MgFeIrSn in F-43m was studied in MACE-MPA-0 (machine-learned potential), where its volume per atom equals 15.8 Å3/atom. rock-salt CdTe in Fm-3m was studied in LAK, where its volume per atom equals 30.3 Å3/atom. When CdTe (F-43m) is measured, the volume is 34.01 Å³/atom (diffraction). Within MS1, iron monosulfide (FeS) in P-6m2 (external pressure of 3 GPa) (remark: not the ground state; doubtful) is found to have a volume per atom of 14.8 Å3/atom. In experiments on FeS (P-62c) at ambient pressure, the volume is 15.08 Å³/atom (294 K, diffraction). Al2CoSn in Cmcm was studied in HSE06, where its volume per atom equals 15.7 Å3/atom.